Simulation summary

Task: estimate the r2SCAN+rVV10 result for orthorhombic PbSnSe₃ (Pnma).
Answer: bulk modulus 53 GPa

Task: estimate the SCAN result for Ba2Ca2Sb2O (I4/mmm).
Answer: density 4.81 g/cm³

Q: What does r2SCAN give for rhombohedral TlBiTe₂ (R-3m)?
A: The formation energy is -0.30 eV/atom.

Q: What does r2SCAN give for rhombohedral Co₆AgAl (R-3m)?
A: The formation energy is 0.10 eV/atom.

Task: estimate the r2SCAN+rVV10 result for Ru3Te5 (Cmc21).
Answer: formation energy -0.34 eV/atom

Task: estimate the r2SCAN result for ilmenite-type TiSnO3 (R-3).
Answer: magnetic moment 0.00 μB/atom

Q: What does r2SCAN give for tetragonal Cr₆C (P4/mmm)?
A: The magnetic moment is 0.22 μB/atom.

Task: estimate the r2SCAN+rVV10 result for GeAs2S5 (P63/mmc).
Answer: density 3.94 g/cm³, energy above competing phases 141 meV/atom, cohesive energy 3.31 eV/atom and states at Fermi level 0.10 per eV per atom

Q: What does r2SCAN give for orthorhombic Mn₂CoSi₃ (P2₁2₁2₁)?
A: The largest atomic moment is 2.04 μB, the magnetisation is 0.70 T, the size of the spin polarisation at Fermi level is 80 % and the lead of parallel spins over the best other order is 28 meV per magnetic atom.

Q: What does r2SCAN give for Sr4O3 (P-3m1)?
A: The volume is 21.2 Å³/atom.

Task: estimate the r2SCAN result for the (1 0 3) facet of orthorhombic ordered Ta₀.₂₅Nb₀.₇₅BeB (Pmm2).
Answer: surface energy 3.59 J/m2

Task: estimate the r2SCAN result for the (0001) facet of trigonal SrTh₂H₆ (P-3m1).
Answer: surface energy 0.77 J/m2

Task: estimate the r2SCAN+U result for cubic LuCu₇O₁₂ (Im-3).
Answer: shear modulus 96 GPa and Young's modulus 249 GPa

Q: What does r2SCAN give for Hf5Fe2Cu (P63/mmc)?
A: The formation energy is 0.15 eV/atom.

Task: estimate the r2SCAN result for triclinic Ca₂Ge₂O₆(O₂) (P-1).
Answer: magnetic moment 0.00 μB/atom

When SbO2 (Pna21) is measured, the volume is 12.83 Å³/atom (diffraction).
Task: estimate the r2SCAN result for hexagonal SbO₂ (P-6m2).
Answer: volume 16.3 Å³/atom

Task: estimate the r2SCAN result for monoclinic Ru₂CuSn (Pm).
Answer: magnetic moment 0.00 μB/atom

Q: What does r2SCAN+U give for orthorhombic BeAlMoO₄ (Pnma)?
A: The bulk modulus is 218 GPa.

Task: estimate the r2SCAN result for tetragonal Tb₂ScGe₂ (P4/mbm).
Answer: formation energy -0.94 eV/atom

Task: estimate the r2SCAN+rVV10 result for tetragonal CaAl₂Te₄ (P4/nbm).
Answer: volume 31.3 Å³/atom

Q: What does r2SCAN give for hexagonal Mg₂Fe₆Ni₆As₇ (P-6)?
A: The magnetic moment is 0.24 μB/atom.

Q: What does HSE06 give for triclinic Zn₇Be₅Si₆O₂₄ (P1)?
A: The calculated least direct gap is 5.65 eV and the energy above competing phases is 37 meV/atom.

Task: estimate the r2SCAN+rVV10 result for Sn2NbSiS6 (P1).
Answer: largest atomic moment 0.28 μB, magnetisation 0.00 T, size of the spin polarisation at Fermi level 0.00 % and lead of parallel spins over the best other order -9 meV per magnetic atom

Task: estimate the r2SCAN result for orthorhombic V₂RuGe₆ (C222).
Answer: formation energy -0.08 eV/atom